Calculated properties

BaAl2ZrO6 (R32) | r2SCAN meta-GGA | calculated direct gap E<sub>g</sub>,dir: 3.550 eV
MgTlH<sub>3</sub> (No. 221), (110)-plane biaxial strain: +1% | HSE06@PBE | calculated direct gap E<sub>g</sub>,dir: 3.657 eV
YInAlGaO6 (R3), +1% biaxial strain in the (0001) plane, other dimensions held | DFT (PBEsol) | calculated direct gap E<sub>g</sub>,dir: 2.742 eV
dirubidium tungstate (No. 12) | DFT (PBEsol) | calculated direct gap E<sub>g</sub>,dir: 4.747 eV
In6TeSSe4, atomically thin sheet | HSE06@PBE | calculated direct gap E<sub>g</sub>,dir: 2.171 eV
ordered Mg<sub>0.5</sub>Zn<sub>0.5</sub>O (No. 123), uniaxial strain ε = -1% along [100] | DFT (PBE) | calculated direct gap E<sub>g</sub>,dir: 3.213 eV [experimental value: Mg0.5Zn0.5O (alloy, P63mc): band gap = 4.5 eV (film)]
Pb<sub>3</sub>SnO<sub>4</sub> (No. 6), (001)-plane biaxial strain: +1% | HSE06@PBE | calculated direct gap E<sub>g</sub>,dir: 2.452 eV
ordered Cd<sub>0.75</sub>Zn<sub>0.25</sub>S<sub>0.25</sub>Se<sub>0.75</sub> (No. 6), (001)-plane biaxial strain: +1.6% | DFT (PBE) | calculated direct gap E<sub>g</sub>,dir: 0.532 eV
ordered InP<sub>0.75</sub>As<sub>0.25</sub> (No. 8), (001) plane strained biaxially by +1.5%, remaining dimensions unchanged | HSE06@PBE | calculated direct gap E<sub>g</sub>,dir: 0.770 eV
GaAl3Sb2As2 (Pm), +1% uniaxial strain along [010] | HSE06@PBE | calculated direct gap E<sub>g</sub>,dir: 0.980 eV
ordered InP<sub>0.5</sub>As<sub>0.25</sub>Sb<sub>0.25</sub> (No. 111) | HSE06 hybrid DFT | calculated direct gap E<sub>g</sub>,dir: 0.157 eV
Mg<sub>2</sub>TiGeO<sub>6</sub> (No. 146) | DFT (PBE) | calculated direct gap E<sub>g</sub>,dir: 3.052 eV